Computed values

B2 RuAl
functional: rev-vdW-DF2
bulk modulus K: 205 GPa
experiment: bulk modulus = 208 GPa (polycrystal, experimental column of Table 8)

B6Sb (R-3m)
functional: PET-MAD-S 1.6+D3(BJ) (machine-learned potential)
bulk modulus K: 179 GPa

GeHf<sub>2</sub>N<sub>4</sub> (I-42d, #122)
functional: DFT-PBE
bulk modulus K: 147 GPa

CdTiO<sub>2</sub>S (P4/mmm, #123)
functional: RPBE
bulk modulus K: 109 GPa

fluorite-type PtSn<sub>2</sub> (Fm-3m, #225)
functional: DFT (LDA)
bulk modulus K: 119 GPa

GaP (Pa-3)
functional: DFT-PBEsol
bulk modulus K: 80 GPa
experiment: GaP (cubic, F-43m): bulk modulus = 89 GPa

Hf<sub>2</sub>TiVO<sub>8</sub> (Cm, #8)
functional: MACE-MPA-0+D3(BJ) (machine-learned potential)
bulk modulus K: 136 GPa

Ca<sub>2</sub>PbCl<sub>6</sub> (P-3m1, #164)
functional: DFT-PBE
bulk modulus K: 38 GPa